Calculated properties

Measurements on AlP (F-43m) find a thermal conductivity of 90 W/(m K) (zincblende, 298 K). We ran PBEsol on zinc-blende AlP (space group F-43m) and found that its average lattice thermal conductivity at 300 K is 86.44 W/(m K) and its isotopically pure lattice thermal conductivity κ_pure at 300 K, averaged over x, y and z is 86.44 W/(m K).
We ran PET-MAD-S 1.6 (machine-learned potential) on A-La2O3 and found that its average lattice thermal conductivity at 300 K is 3.233 W/(m K), its lattice thermal conductivity κ⊥ (normal to c) at 300 K is 3.441 W/(m K), its κph ∥ c at 300 K is 2.818 W/(m K) and its isotopically pure lattice thermal conductivity κ_pure at 300 K, averaged over x, y and z is 3.234 W/(m K).
As measured, CdSe (P63mc) has a thermal conductivity of 4.53 W/(m K) (295 K). We ran PBEsol on sphalerite-type CdSe and found that its average lattice thermal conductivity at 300 K is 8.880 W/(m K) and its isotopically pure lattice thermal conductivity κ_pure at 300 K, averaged over x, y and z is 9.198 W/(m K).
When Al2BAs3 (space group I-4m2) is calculated with PET-OMat-S (machine-learned potential), the average lattice thermal conductivity at 300 K is 39.44 W/(m K), the lattice thermal conductivity κ⊥ (normal to c) at 300 K is 44.27 W/(m K), the κph ∥ c at 300 K is 29.79 W/(m K) and the isotopically pure lattice thermal conductivity κ_pure at 300 K, averaged over x, y and z is 39.72 W/(m K).
When cadmoindite (CdIn2S4) is calculated with PET-MAD-S 1.6 (machine-learned potential), the average lattice thermal conductivity at 300 K is 4.418 W/(m K) and the isotopically pure lattice thermal conductivity κ_pure at 300 K, averaged over x, y and z is 4.436 W/(m K).
We ran PET-OMat-S+D3(BJ) (machine-learned potential) on B1 BaS ((111) in-plane biaxial strain of +1.5%) and found that its average lattice thermal conductivity at 300 K is 6.847 W/(m K), its lattice thermal conductivity κ⊥ (normal to c) at 300 K is 6.880 W/(m K), its κph ∥ c at 300 K is 6.781 W/(m K) and its isotopically pure lattice thermal conductivity κ_pure at 300 K, averaged over x, y and z is 6.882 W/(m K).
We ran PET-MAD-S 1.6+D3(BJ) (machine-learned potential) on cubic perovskite RbMgF3 (space group Pm-3m) and found that its average lattice thermal conductivity at 300 K is 6.293 W/(m K) and its isotopically pure lattice thermal conductivity κ_pure at 300 K, averaged over x, y and z is 6.360 W/(m K).
In experiments on unstrained SnO2 (P42/mnm), the thermal conductivity is 30.4 W/(m K) (328 K) and the thermal conductivity is 98 W/(m K) (along c, 300 K). In experiments on unstrained SnO2 (rutile, P42/mnm), the thermal conductivity is 55 W/(m K) (in the basal plane). When rutile SnO2 ((001) in-plane biaxial strain of -1.5%) is calculated with PET-OMAD-S (machine-learned potential), the average lattice thermal conductivity at 300 K is 34.67 W/(m K), the lattice thermal conductivity κ⊥ (normal to c) at 300 K is 30.52 W/(m K), the κph ∥ c at 300 K is 42.97 W/(m K) and the isotopically pure lattice thermal conductivity κ_pure at 300 K, averaged over x, y and z is 36.35 W/(m K).
When 2H-LiNbS2 (uniaxially strained by -1% along [0001]) is calculated with PET-MAD-S 1.6 (machine-learned potential), the average lattice thermal conductivity at 300 K is 15.90 W/(m K), the lattice thermal conductivity κ⊥ (normal to c) at 300 K is 21.84 W/(m K), the κph ∥ c at 300 K is 4.035 W/(m K) and the isotopically pure lattice thermal conductivity κ_pure at 300 K, averaged over x, y and z is 16.16 W/(m K).
When InAl2P3 (space group I-4m2) is calculated with PET-MAD-S 1.6 (machine-learned potential), the average lattice thermal conductivity at 300 K is 32.21 W/(m K), the lattice thermal conductivity κ⊥ (normal to c) at 300 K is 37.96 W/(m K) and the isotopically pure lattice thermal conductivity κ_pure at 300 K, averaged over x, y and z is 32.27 W/(m K).
We ran PET-OMat-S (machine-learned potential) on antifluorite Na2Se (at 3 GPa) and found that its average lattice thermal conductivity at 300 K is 6.623 W/(m K) and its isotopically pure lattice thermal conductivity κ_pure at 300 K, averaged over x, y and z is 6.721 W/(m K).
We ran PBEsol on In2GaP2As (space group I-4m2) and found that its average lattice thermal conductivity at 300 K is 18.50 W/(m K), its lattice thermal conductivity κ⊥ (normal to c) at 300 K is 21.41 W/(m K) and its isotopically pure lattice thermal conductivity κ_pure at 300 K, averaged over x, y and z is 18.67 W/(m K).
We ran PET-OMAD-S+D3(BJ) (machine-learned potential) on InAl2As2Sb (space group I-4m2) (remark: doubtful) and found that its average lattice thermal conductivity at 300 K is 16.50 W/(m K), its lattice thermal conductivity κ⊥ (normal to c) at 300 K is 18.26 W/(m K), its κph ∥ c at 300 K is 12.96 W/(m K) and its isotopically pure lattice thermal conductivity κ_pure at 300 K, averaged over x, y and z is 16.58 W/(m K).
We ran PET-OMat-S (machine-learned potential) on Sr2ZnN2 (space group I4/mmm) (at 10 GPa) and found that its average lattice thermal conductivity at 300 K is 10.24 W/(m K), its lattice thermal conductivity κ⊥ (normal to c) at 300 K is 9.371 W/(m K), its κph ∥ c at 300 K is 11.98 W/(m K) and its isotopically pure lattice thermal conductivity κ_pure at 300 K, averaged over x, y and z is 10.61 W/(m K).
When cubic perovskite CsCaF3 (space group Pm-3m) (at 2 GPa) is calculated with PET-OMat-S (machine-learned potential), the average lattice thermal conductivity at 300 K is 2.864 W/(m K) and the isotopically pure lattice thermal conductivity κ_pure at 300 K, averaged over x, y and z is 2.878 W/(m K).
When AgAlO2 (space group P6_3/mmc) is calculated with PET-OMat-S (machine-learned potential), the average lattice thermal conductivity at 300 K is 34.40 W/(m K), the lattice thermal conductivity κ⊥ (normal to c) at 300 K is 35.93 W/(m K), the κph ∥ c at 300 K is 31.33 W/(m K) and the isotopically pure lattice thermal conductivity κ_pure at 300 K, averaged over x, y and z is 34.86 W/(m K).
In experiments on unstrained La2O2S (hexagonal, P-3m1), the thermal conductivity is 0.05 W/(cm K) (single crystal). We ran PET-OMAD-S+D3(BJ) (machine-learned potential) on hexagonal La2O2S (space group P-3m1) ((0001) in-plane biaxial strain of +4.5%) and found that its average lattice thermal conductivity at 300 K is 2.244 W/(m K), its lattice thermal conductivity κ⊥ (normal to c) at 300 K is 2.156 W/(m K), its κph ∥ c at 300 K is 2.418 W/(m K) and its isotopically pure lattice thermal conductivity κ_pure at 300 K, averaged over x, y and z is 2.245 W/(m K).
When antifluorite Li2S (space group Fm-3m) is calculated with PBEsol, the average lattice thermal conductivity at 300 K is 13.41 W/(m K) and the isotopically pure lattice thermal conductivity κ_pure at 300 K, averaged over x, y and z is 13.98 W/(m K).
Measurements on BN (cubic, F-43m) at ambient pressure find a thermal conductivity of 740 W/(m K) (296 K). When c-BN (at 8 GPa) is calculated with PET-OMat-S (machine-learned potential), the average lattice thermal conductivity at 300 K is 848.5 W/(m K) and the isotopically pure lattice thermal conductivity κ_pure at 300 K, averaged over x, y and z is 1731 W/(m K).
When ZnSe (F-43m) is measured, the thermal conductivity is 19 W/(m K) (300 K). When zincblende ZnSe is calculated with PBEsol, the average lattice thermal conductivity at 300 K is 19.51 W/(m K) and the isotopically pure lattice thermal conductivity κ_pure at 300 K, averaged over x, y and z is 20.53 W/(m K).
As measured, NaCl (cubic, Fm-3m) at ambient pressure has a thermal conductivity of 6.49 W/(m K) (single crystal, 298 K). We ran PBEsol on rocksalt NaCl (space group Fm-3m) (at 8 GPa) (remark: doubtful) and found that its average lattice thermal conductivity at 300 K is 16.98 W/(m K) and its isotopically pure lattice thermal conductivity κ_pure at 300 K, averaged over x, y and z is 17.38 W/(m K).
When InBN2 (space group P-4m2) ((001) in-plane biaxial strain of -2%) is calculated with PET-OMat-S (machine-learned potential) (remark: doubtful), the average lattice thermal conductivity at 300 K is 38.31 W/(m K), the lattice thermal conductivity κ⊥ (normal to c) at 300 K is 42.15 W/(m K), the κph ∥ c at 300 K is 30.62 W/(m K) and the isotopically pure lattice thermal conductivity κ_pure at 300 K, averaged over x, y and z is 38.65 W/(m K).
We ran PET-MAD-S 1.6 (machine-learned potential) on MgCdSe2 (space group P3m1) and found that its average lattice thermal conductivity at 300 K is 8.640 W/(m K), its lattice thermal conductivity κ⊥ (normal to c) at 300 K is 9.113 W/(m K), its κph ∥ c at 300 K is 7.693 W/(m K) and its isotopically pure lattice thermal conductivity κ_pure at 300 K, averaged over x, y and z is 9.017 W/(m K).
Experimentally, unstrained B (phase not stated) has a thermal conductivity of 27 W/(m K) (crystalline) and a thermal conductivity of 27 W/(m K) (near room temperature). Experimentally, unstrained B (β-B, R-3m) has a thermal conductivity of 27 W/(m K). When α-B ((10-10) in-plane biaxial strain of -0.8%) is calculated with PET-OMAD-S (machine-learned potential), the average lattice thermal conductivity at 300 K is 120.6 W/(m K), the lattice thermal conductivity κ⊥ (normal to c) at 300 K is 101.5 W/(m K), the κph ∥ c at 300 K is 158.7 W/(m K) and the isotopically pure lattice thermal conductivity κ_pure at 300 K, averaged over x, y and z is 145.9 W/(m K).